{"compound": "HfCo2Si2", "space_group": "#139", "method": "r²SCAN", "energy released in the reaction with solid sulfur [eV per S atom]": 1.94, "first-step mass gain due to S uptake [%]": 18.2}
{"compound": "CaY2O2", "space_group": "#139", "method": "r²SCAN", "heat of formation [eV per atom]": -2.51}
{"compound": "CuMn2V3(PO4)6", "space_group": "P1", "system": "(2-32) surface", "method": "r²SCAN", "remark": "perhaps lowered by a distortion", "specific surface energy [J/m^2]": 0.70}
{"compound": "BiMoO4", "space_group": "Cmcm", "method": "the RPA on formation and cohesion (on r²SCAN's orbitals)", "atomisation energy per atom within the random phase approximation (RPA) [eV per atom]": 4.84, "random-phase-approximation (RPA) formation energy [eV per atom]": -1.72}
{"compound": "calcite-type vanadium borate", "method": "HSE06", "atomic volume [Å^3/atom]": 8.9, "experiment": "volume = 8.64 Å³/atom (diffraction)"}
{"compound": "MgV3O7", "space_group": "#62", "method": "r²SCAN+U", "heat of formation [eV per atom]": -2.57}
{"compound": "SrH(OH)", "space_group": "#11", "method": "r²SCAN", "incompressibility [GPa]": 34}
{"compound": "ternary skutterudite Ge3Ir2S3", "space_group": "#148", "method": "r²SCAN+rVV10", "mass per unit volume [g/cc]": 8.09, "E_hull (compound itself excluded from the hull) [meV/atom]": -100, "cohesive energy (E_coh) [eV per atom]": 5.17, "experiment": "IrGe1.5S1.5 (alloy, skutterudite-type, ordered anions, R-3): density = 8.12 g/cm³ (298 K, X-ray density)"}
{"compound": "FeS2Cl5", "space_group": "#1", "method": "r²SCAN", "modulus of rigidity (G) [GPa]": 2, "Young's modulus (Y) [GPa]": 5}
{"compound": "MgCd2Te3", "space_group": "#9", "method": "r²SCAN+rVV10", "heat of formation [eV per atom]": -0.69}
{"compound": "Mn7Fe", "space_group": "#225", "method": "PBEsol+DMFT at 600 K with a fixed double counting", "share of the density of states projected onto magnetic ions at the poorer gap edge in dynamical mean-field theory (0 if there is no gap or a wide band sets it) [%]": 0.00}
{"compound": "Cu2NiO3", "space_group": "Pmmn", "method": "r²SCAN", "net magnetization [μB/atom]": 0.00}
{"compound": "Ba9Sc2Si6O24", "space_group": "#148", "method": "r²SCAN", "heat of formation [eV per atom]": -3.33}
{"compound": "hexagonal dicobalt germanide", "system": "j: 1.15, double counting: fixed, bands: pbesol, kelvin: 600", "method": "PBEsol+DMFT at 600 K with J = 1.15 eV and a fixed double counting", "share of the density of states projected onto magnetic ions at the poorer gap edge in dynamical mean-field theory (0 if there is no gap or a wide band sets it) [%]": 0.00}
{"compound": "FeCo4Ga", "space_group": "#12", "method": "r²SCAN", "heat of formation [eV per atom]": -0.11}
{"compound": "C6F8", "space_group": "P21/c", "method": "r²SCAN+D4", "net magnetization [μB/atom]": 0.00}
{"compound": "LiScSe2", "space_group": "#166", "method": "r²SCAN+rVV10", "atomic volume [Å^3/atom]": 20.3}
{"compound": "Ti7Ni3", "space_group": "P63mc", "system": "(11-21) surface, no spin", "method": "r²SCAN", "specific surface energy [J/m^2]": 2.13}
{"compound": "TaNi", "space_group": "R-3m", "method": "PBEsol+DMFT at 600 K with a fixed double counting, paramagnetic", "theoretical paramagnetic-phase band gap from dynamical mean-field theory [eV]": 0.0, "DMFT mass renormalization": 1.15, "Sommerfeld coefficient γ per formula unit from DMFT [mJ/(mol K²)]": 6.3, "largest equal-time local moment ⟨m_z²⟩^(1/2) from dynamical mean-field theory (DMFT) [Bohr magnetons]": 1.07, "largest screened local moment along one axis from paramagnetic DMFT [Bohr magnetons]": 0.10}
{"compound": "BaAl2O4", "space_group": "P6322", "method": "HSE06", "theoretical band gap E_g [eV]": 5.61, "experiment": "BaAl2O4 (P63): band gap = 5.8 eV (approximate)"}
{"compound": "C6O2F4 (fluoranil)", "space_group": "#14", "system": "(011) face", "method": "r²SCAN+rVV10", "specific surface energy [J/m^2]": 0.18}
{"compound": "GdFeAl4", "space_group": "Pmma", "system": "(001) surface", "method": "r²SCAN", "specific surface energy [J/m^2]": 1.24}
{"compound": "ZnInGaS4", "space_group": "I-4", "method": "r²SCAN", "mass per unit volume [g/cc]": 3.94, "E_hull (compound itself excluded from the hull) [meV/atom]": 3, "cohesive energy (E_coh) [eV per atom]": 3.50}
{"compound": "Ca3Al2P4", "space_group": "#15", "method": "diffusion Monte Carlo on cohesion (with LDA's fixed nodes)", "diffusion Monte Carlo cohesive energy [eV per atom]": 4.03}